{"compound": "tetragonal thorium orthogermanate (ThGeO4)", "space_group": "I41/amd, no. 141", "method": "DFT (r2SCAN)", "highest principal lattice thermal conductivity (LTC) at 300 K from an r2SCAN phonon BTE calculation [W m⁻¹ K⁻¹]": 12.26}
{"compound": "tetragonal Ga2Ir2Y", "space_group": "P4/nmm, no. 129", "method": "DFT (r2SCAN)", "average volume per atom [Å³/atom]": 17.9}
{"compound": "tetragonal AlZn2CuS4", "space_group": "I-4, no. 82", "method": "hybrid DFT (HSE06)", "calculated VBM–CBM gap [eV]": 2.98}
{"compound": "SrCaAl2Si2N6", "space_group": "P1", "method": "hybrid DFT (HSE06)", "calculated VBM–CBM gap [eV]": 4.63}
{"compound": "Cd5Te4S", "space_group": "R3m", "method": "HSE06+D3", "average volume per atom [Å³/atom]": 31.6}
{"compound": "hexagonal chromic bromide (CrBr3)", "space_group": "P63/mcm, no. 193", "method": "r²SCAN+U+rVV10", "average volume per atom [Å³/atom]": 27.8, "observed": "CrBr3 (R-3): volume 25.74 Å³/atom (diffraction)"}
{"compound": "orthorhombic TaZr2C3", "space_group": "Immm, no. 71", "method": "DFT (r2SCAN)", "elastic shear modulus [GPa]": 201, "elastic modulus [GPa]": 482}
{"compound": "rhombohedral SnMn2CdO6", "space_group": "R3, no. 146", "method": "DFT (r2SCAN)", "average volume per atom [Å³/atom]": 11.4}